Computed values

rhombohedral AlBiLaO6Sc in R3, No. 146 was studied in r2SCAN (remark: doubtful: it includes the strain energy of another functional's geometry), where its ΔH_mix relative to ScBi2AlO6 (R3) and ScLa2AlO6 (R3) equals 9.948 meV/atom.

Within HSE03, rhombohedral Si11Sn in R3, No. 146 is found to have a calculated largest eigenvalue gap in the neighborhood of the Fermi level of 0.736 eV and a calculated electronic gap between occupied and empty levels of 0.736 eV.

Within PBE, rhombohedral Ag2Cl5Na3 in R-3m, No. 166 is found to have an elastic stiffness c33 of 41.88 GPa and an elastic stiffness c44 of 7.11 GPa.

The (100) surface of TiBrCl in P4/nmm (4.6 Å film) was studied in HSE06, where its VBM depth below vacuum equals 5.02 eV.

Bi2InSbTeSe5 in Cm was studied in PET-OMat-S+D3(BJ) (machine-learned potential), where its Voigt–Reuss–Hill shear modulus equals 16.72 GPa, its isotropic Young's modulus in the Voigt–Reuss–Hill (VRH) scheme equals 43.18 GPa, its highest Γ-point phonon frequency of the simulation cell equals 185.5 1/cm, its ΔH_mix relative to Bi2InSbTe6 (Cm) and Bi2InSbSe6 (Cm) equals 5.115 meV/atom and its VRH Poisson's ratio equals 0.291.

NaBiS2 in R-3m was studied in optB88-vdW, where its calculated bandgap energy equals 1.47 eV. When NaBiS2 (alloy, Fm-3m) is measured, the band gap is 1.4 eV (nanostructure, optical absorption).

A neutral missing Y atom (VY) in triclinic La4O9Y2 in P-1, No. 2 (calculated in a cell of 30 atoms) was studied in PBEsol (remark: doubtful), where its calculated largest eigenvalue gap in the neighborhood of the Fermi level equals 3.451 eV.

Within PET-OMAD-S (machine-learned potential), CaPd2As2 in I4/mmm is found to have a formation energy per atom of -0.76 eV per atom.